Calculated properties

Ga2PAs in No. 6 by LDA → calculated widest gap near the Fermi level 1.132 eV, calculated gap between filled and empty levels 1.132 eV [experimental value: Ga2PAs (alloy, F-43m): band gap = 2.0 eV (300 K)]
LaSi2NbO8 in I-4m2, In substituting for Si (site 2 of 2), 1 in 6 by PBEsol → calculated widest gap near the Fermi level 1.798 eV, calculated gap between filled and empty levels 0.000 eV